Simulation summary

When Be$_2$SnGeP$_4$ (I-4) is calculated with HSE06, the computed band gap is 1.6 eV.
When Li$_{12}$PtPa$_3$Se$_{16}$ (C2) is calculated with r2SCAN, the computed band gap is 0.5 eV.
When Al$_2$BiP (I-42d) is calculated with DD-r²SCANH with spin-orbit coupling, the computed band gap is 1.3 eV.
We ran HSE06 on zinc-blende ZnSe (F-43m) and found that its computed band gap is 2.3 eV. Measurements on it find a band gap of 2.8 eV (cubic).
We ran HSE06 on Nb$_3$TeBr$_3$Cl$_4$ (P3m1) and found that its computed band gap is 1.6 eV.
We ran r2SCAN on Sr3Ga2O6 (R3) and found that its computed band gap is 3.5 eV.
When K5ScO4 (Pmmn) is calculated with an optimally tuned hybrid, the computed band gap is 5.0 eV.
When Cu$_2$CdSnTe$_2$Se$_2$ (Fmm2) is calculated with r²SCAN+rVV10, the computed band gap is 0.0 eV.
When Au$_2$SnSe$_3$ (Cc) is calculated with HSE06, the computed band gap is 1.2 eV.
When Sr$_3$Ag$_3$Cd$_2$ (Cmcm) is calculated with r2SCAN, the computed band gap is 0.0 eV.
When Rb2SiS3 (C2/m) is calculated with HSE06, the computed band gap is 3.9 eV.
When Ag$_2$MgSiS$_4$ (Pc) is calculated with an optimally tuned hybrid with spin-orbit coupling, the computed band gap is 3.8 eV.
We ran DD-r²SCANH with spin-orbit coupling on Ag$_3$HfF$_7$ (Cm) and found that its computed band gap is 5.2 eV.
When BiP$_5$ (P-1) (start: HSE06) is calculated with GW (G₀W₀@HSE06), the computed band gap is 0.3 eV.
We ran HSE06 on RbCO$_2$F (P2$_1$/m) and found that its computed band gap is 7.0 eV.
When Cu$_2$CdSn$_3$S$_8$ (P4$_3$32) is calculated with HSE06, the computed band gap is 1.6 eV.
When SrCaAl$_4$O$_8$ (P2$_1$) is calculated with HSE06, the computed band gap is 5.9 eV.
When BiGa$_3$Se$_2$ (I4/mmm) is calculated with r²SCAN+rVV10, the computed band gap is 0.0 eV.
When TaMnIr$_2$ (I4/mmm) is calculated with r2SCAN, the computed band gap is 0.0 eV.
We ran MS2 on Zr7Pt10 (Cmce) and found that its computed band gap is 0.0 eV.
When InOF (Fddd) is calculated with HSE06, the computed band gap is 3.1 eV.
We ran DD-r²SCANH with spin-orbit coupling on silver(I) molybdate (P-1) and found that its computed band gap is 3.0 eV. In experiments on Ag2MoO4 (Fd-3m), the optical gap is 3.38 eV (the highest of five samples, the lowest being 3.30 eV, at an unstated temperature, by diffuse reflectance, on a powder).
When GdCo$_2$B$_2$ (I4/mmm) is calculated with r2SCAN, the computed band gap is 0.0 eV.
We ran HSE06 on SbAs$_3$Se$_6$ (P2$_1$/m) and found that its computed band gap is 0.9 eV.